ScHf2Al3 (#74) by r²SCAN → density 7.117 g/cm³, mean distance to the nearest neighbour 2.949 Å, lattice constant a 4.256 Å, lattice constant b 8.305 Å, lattice constant c 12.75 Å, mean distance from Hf to its 12 nearest neighbours 2.978 Å
Ag2TeSeS (#8) by r²SCAN → density 5.941 g/cm³, mean distance to the nearest neighbour 2.484 Å, lattice constant a 16.77 Å, lattice constant b 4.229 Å, lattice constant c 7.165 Å, β of the conventional cell 92.10 °
Ta8Pb (#139) by r²SCAN → density 16.34 g/cm³, mean distance to the nearest neighbour 2.831 Å, mean distance from Ta to its 14 nearest neighbours 3.083 Å
Ba2Mg5Ag5 (Pmmm) by r²SCAN → density 5.219 g/cm³, mean distance to the nearest neighbour 3.000 Å, lattice constant a 4.670 Å, lattice constant b 6.108 Å, lattice constant c 10.43 Å, mean distance from Ba to its 18 nearest neighbours 3.720 Å
changchengite (IrBiS) by HSE06 → density 12.38 g/cm³, mean distance to the nearest neighbour 2.503 Å, lattice constant a 6.149 Å, mean distance from S to its 4 nearest neighbours 2.490 Å; vs expt.: density = 12.41 g/cm³ (pyrite type, 298 K, ordered, X-ray density), a = 6.143 Å
Ca2Ir3Rh (#166) by r²SCAN → density 11.80 g/cm³, mean distance to the nearest neighbour 2.805 Å, lattice constant a 5.292 Å, lattice constant c 13.22 Å, mean distance from Ca to its 16 nearest neighbours 3.158 Å
Sn5GeSi2C4 (#1) by r²SCAN → density 5.735 g/cm³, mean distance to the nearest neighbour 1.949 Å, lattice constant a 6.375 Å, lattice constant b 6.477 Å, lattice constant c 6.599 Å, mean distance from Ge to its nearest neighbour 2.122 Å
Sr2Ca6Si3Ge (Pm) by HSE06 → density 2.708 g/cm³, mean distance to the nearest neighbour 3.067 Å, lattice constant a 7.910 Å, lattice constant b 4.885 Å, lattice constant c 9.085 Å, β of the conventional cell 89.99 °
Pd4CuNiIn6 (#139) by r²SCAN → density 10.12 g/cm³, mean distance to the nearest neighbour 2.785 Å, lattice constant a 4.593 Å, lattice constant c 19.23 Å, mean distance from Cu to its 14 nearest neighbours 2.959 Å, mean distance from Ni to its 14 nearest neighbours 2.953 Å
KNa2H3Cl6 (#12) by HSE06 → density 1.605 g/cm³, mean distance to the nearest neighbour 1.900 Å, lattice constant a 7.775 Å, lattice constant b 13.50 Å, lattice constant c 6.475 Å, β of the conventional cell 113.7 °
Sn2Ge6S4Te3Se (#8) by PBEsol → density 5.656 g/cm³, mean distance to the nearest neighbour 2.701 Å, lattice constant a 26.86 Å, lattice constant b 4.000 Å, lattice constant c 6.931 Å, β of the conventional cell 94.92 °
La6AgAu3 (Amm2) by r²SCAN → density 8.781 g/cm³, mean distance to the nearest neighbour 3.213 Å, lattice constant a 5.383 Å, lattice constant b 5.394 Å, lattice constant c 19.96 Å, mean distance from Au to its 8 nearest neighbours 3.260 Å
SrPd3CuAg (#194) by r²SCAN → density 8.569 g/cm³, mean distance to the nearest neighbour 2.751 Å, lattice constant a 5.493 Å, lattice constant c 8.578 Å, mean distance from Cu to its 6 nearest neighbours 2.667 Å, mean distance from Ag to its 6 nearest neighbours 2.667 Å
Ti12HfIn3 (#44) by r²SCAN → density 6.255 g/cm³, mean distance to the nearest neighbour 2.913 Å, lattice constant a 5.957 Å, lattice constant b 9.553 Å, lattice constant c 10.24 Å, mean distance from In to its 12 nearest neighbours 2.962 Å
As3PSe6 (#8) by HSE06+D3 → density 5.046 g/cm³, mean distance to the nearest neighbour 2.379 Å, lattice constant a 13.44 Å, lattice constant b 3.655 Å, lattice constant c 10.54 Å, β of the conventional cell 112.0 °
ZrTa3W8 (#156) by r²SCAN → density 16.52 g/cm³, mean distance to the nearest neighbour 2.768 Å, lattice constant a 5.313 Å, lattice constant c 8.652 Å, mean distance from Ta to its 16 nearest neighbours 3.141 Å, mean distance from Zr to its 16 nearest neighbours 3.154 Å
LuAlH4F2 (#139) by HSE06 → density 3.628 g/cm³, mean distance to the nearest neighbour 1.779 Å, lattice constant a 5.304 Å, lattice constant c 7.938 Å, mean distance from F to its nearest neighbour 1.847 Å, mean distance from H to its nearest neighbour 1.698 Å
In6Al2Sb5PAs2 (Imm2) by r²SCAN → density 5.178 g/cm³, mean distance to the nearest neighbour 2.626 Å, lattice constant a 8.836 Å, lattice constant b 8.873 Å, lattice constant c 12.54 Å, mean distance from P to its 4 nearest neighbours 2.575 Å
SnGeS3 (P21/c) by r2SCAN+rVV10 → density 3.923 g/cm³, mean distance to the nearest neighbour 2.297 Å, lattice constant a 7.278 Å, lattice constant b 10.11 Å, lattice constant c 6.857 Å, β of the conventional cell 105.1 °; vs expt.: density = 3.879 g/cm³ (monoclinic, calculated from X-ray cell), b = 10.22, c = 6.873 Å (on the paper's own axes)
Mg2Cd4S2TeSe3 (#5) by r²SCAN → density 5.743 g/cm³, mean distance to the nearest neighbour 2.708 Å, lattice constant a 6.879 Å, lattice constant b 12.02 Å, lattice constant c 6.876 Å, β of the conventional cell 109.4 °
Sc4Te3S9 (#8) by r2SCAN+D3(BJ) → density 4.360 g/cm³, mean distance to the nearest neighbour 2.640 Å, lattice constant a 7.548 Å, lattice constant b 7.396 Å, lattice constant c 11.77 Å, β of the conventional cell 99.21 °
Ge4Se7O (#1) by HSE06 → density 4.348 g/cm³, mean distance to the nearest neighbour 2.203 Å, lattice constant a 6.152 Å, lattice constant b 6.194 Å, lattice constant c 8.636 Å, mean distance from O to its 2 nearest neighbours 1.775 Å
BaSrAg6In (P3m1) by r²SCAN → density 7.564 g/cm³, mean distance to the nearest neighbour 2.957 Å, lattice constant a 6.314 Å, lattice constant c 6.276 Å, mean distance from Sr to its 18 nearest neighbours 3.619 Å, mean distance from Ba to its 18 nearest neighbours 3.627 Å
Nb3W6Ta2Mo (#71) by r²SCAN → density 15.36 g/cm³, mean distance to the nearest neighbour 2.769 Å, lattice constant a 4.544 Å, lattice constant b 9.092 Å, lattice constant c 9.631 Å, mean distance from Mo to its 8 nearest neighbours 2.768 Å
Co4Ni6CuRu (#139) by PBEsol → density 9.662 g/cm³, mean distance to the nearest neighbour 2.444 Å, lattice constant a 3.485 Å, lattice constant c 21.29 Å, mean distance from Cu to its 12 nearest neighbours 2.520 Å, mean distance from Ru to its 12 nearest neighbours 2.520 Å
LaY3Bi2AsTe (#12) by r²SCAN → density 6.971 g/cm³, mean distance to the nearest neighbour 3.075 Å, lattice constant a 15.31 Å, lattice constant b 8.820 Å, lattice constant c 8.854 Å, β of the conventional cell 125.1 °
HfTi11N16 (Pm) by HSE06 → density 5.516 g/cm³, mean distance to the nearest neighbour 1.979 Å, lattice constant a 9.265 Å, lattice constant b 3.010 Å, lattice constant c 10.03 Å, β of the conventional cell 90.70 °
Co2Al3Ga (Pn-3m) by r²SCAN → density 5.072 g/cm³, mean distance to the nearest neighbour 2.426 Å, lattice constant a 5.602 Å, mean distance from Al to its 4 nearest neighbours 2.426 Å, mean distance from Ga to its 4 nearest neighbours 2.426 Å
In6Se3S5 (#8) by r²SCAN → density 5.082 g/cm³, mean distance to the nearest neighbour 2.623 Å, lattice constant a 13.53 Å, lattice constant b 8.079 Å, lattice constant c 7.883 Å, β of the conventional cell 124.6 °
Co3PtAl4 (#229) by r²SCAN → density 8.114 g/cm³, mean distance to the nearest neighbour 2.517 Å, lattice constant a 5.813 Å, mean distance from Co to its 8 nearest neighbours 2.517 Å, mean distance from Pt to its 8 nearest neighbours 2.517 Å
OsRuRh8 (P2/m) by r²SCAN → density 13.48 g/cm³, mean distance to the nearest neighbour 2.668 Å, lattice constant a 4.651 Å, lattice constant b 2.685 Å, lattice constant c 11.10 Å, β of the conventional cell 98.05 °
Ca2Bi2Te3SeBr2 (Cm) by r²SCAN → density 5.239 g/cm³, mean distance to the nearest neighbour 2.890 Å, lattice constant a 14.63 Å, lattice constant b 4.316 Å, lattice constant c 11.29 Å, β of the conventional cell 95.43 °